When PaOs₂ [P6₃/mmc] is calculated with r2SCAN, the K_0 is 260 GPa.
When Rb₃Cu₅O₄ [P-1] is calculated with r2SCAN, the K_0 is 20 GPa.
We ran r2SCAN on GaAl2P3 [Cc] and found that its K_0 is 89 GPa.
When Bi₂Ge₃Te₆ [R-3m] is calculated with r2SCAN+rVV10, the K_0 is 37 GPa.
When AgScSe₂ [R3m] is calculated with r2SCAN+rVV10, the K_0 is 66 GPa.
When ZrSnSi₂Se₆ [Pc] is calculated with r2SCAN+rVV10, the K_0 is 33 GPa.
When MnGeO₄ [Cmmm] is calculated with r2SCAN+U, the K_0 is 251 GPa.
We ran r2SCAN on Ba2Nb2O5 [P4/mmm] and found that its K_0 is 131 GPa.
We ran r2SCAN on Li₂Ca₆Sc₄O₁₁ [Pmmm] and found that its K_0 is 124 GPa.
We ran r2SCAN+rVV10 on TiSeI [P21/c] and found that its K_0 is 23 GPa.
When ordered Hg₀.₇₅Zn₀.₂₅S [Pmn2₁] is calculated with r2SCAN+rVV10, the K_0 is 66 GPa.
When SrCo2Al9 [P6/mmm] is calculated with r2SCAN, the K_0 is 91 GPa.
When CoSnTa₂O₈ [P-42₁m] is calculated with r2SCAN+U, the K_0 is 210 GPa.
We ran r2SCAN+U on NiGe2O5 [R3] and found that its K_0 is 160 GPa.
We ran PBEsol on LaGe₅ [Immm] and found that its K_0 is 77 GPa.
When Ca2Bi [I4/mmm] is calculated with r2SCAN+rVV10, the K_0 is 36 GPa.
When tetragonal BaMoO₄ is calculated with r2SCAN, the K_0 is 63 GPa. When BaMoO4 (I41/a) is measured, the bulk modulus is 56 GPa (scheelite, high-pressure synchrotron powder X-ray diffraction).
When MgTaVRhIr2Sb3 [Cm] is calculated with r2SCAN, the K_0 is 158 GPa.
When YTa₂O₆ [Pmc2₁] is calculated with r2SCAN, the K_0 is 165 GPa.
We ran r2SCAN on SrAl₃ [Cmcm] and found that its K_0 is 51 GPa.
We ran r2SCAN+rVV10 on CsScSe₂ [R-3m] and found that its K_0 is 45 GPa.
When MgScTi₆N₈ [Fm-3m] is calculated with r2SCAN, the K_0 is 269 GPa.
When Ra₈Sn₃Bi [Pm-3m] is calculated with r2SCAN, the K_0 is 19 GPa.
We ran r2SCAN on SiB4O8 [Pba2] and found that its K_0 is 195 GPa.
We ran r2SCAN+rVV10 on Li₈InGa₇Te₁₆ [P2] and found that its K_0 is 31 GPa.
When NbO₂ [P2₁/c] is calculated with r2SCAN, the K_0 is 229 GPa. When NbO2 (distorted rutile (alpha), I41/a) is measured, the bulk modulus is 230 GPa (powder, equation of state from x-ray diffraction).
We ran r2SCAN on Y₂HfO₅ [C2/c] and found that its K_0 is 101 GPa.
When K₃FeO₄ [P2₁2₁2₁] is calculated with r2SCAN+U, the K_0 is 38 GPa.
When ScZrTe₃ [R3m] is calculated with r2SCAN, the K_0 is 23 GPa.
When Mg₂Hf₂OHF₁₃ [P1] is calculated with r2SCAN+rVV10, the K_0 is 54 GPa.
We ran r2SCAN on Sr₆V₅ReO₁₈ [P4/mmm] and found that its K_0 is 191 GPa.
When Hg₂In₄O₂SeS₄Cl₂ [P1] is calculated with r2SCAN+rVV10, the K_0 is 32 GPa.